DFT results

compound, symmetry, method, cell volume per atom [Å³ per atom], lab value
Zn5CdW2N8, P1, r2SCAN, 13, -
PbZrSe3, "Cm, #8", rev-vdW-DF2, 27, -
Hf3P2S3, "P-62m, #189", revPBE, 20, -
GaAl5AsP5, "Pmm2, #25", PET-OMat-S (machine-learned potential), 21, -
CdSnGe2O7, "C2, #5", r2SCAN, 13, -
wurtz-stannite Cu2MnSiS4, -, r2SCAN, 18, -
ordered Mg0.5Zn0.5Te, "Cm, #8", WC, 31, -
ordered Si0.5Ge0.25Sn0.25, "R3m, #160", PET-OMat-S (machine-learned potential), 25, -
FePdSn2Pb2, "C2, #5", PBEsol, 21, -
CoFe, "R-3m, #166", PBE, 11, CoFe (Pm-3m): volume 11.66 Å³/atom (diffraction)
Cd4Hg4SSeTe6, "Pmm2, #25", MACE-MPA-0+D3(BJ) (machine-learned potential), 33, -
In2Ga2PSb3, Cm, r2SCAN, 29, -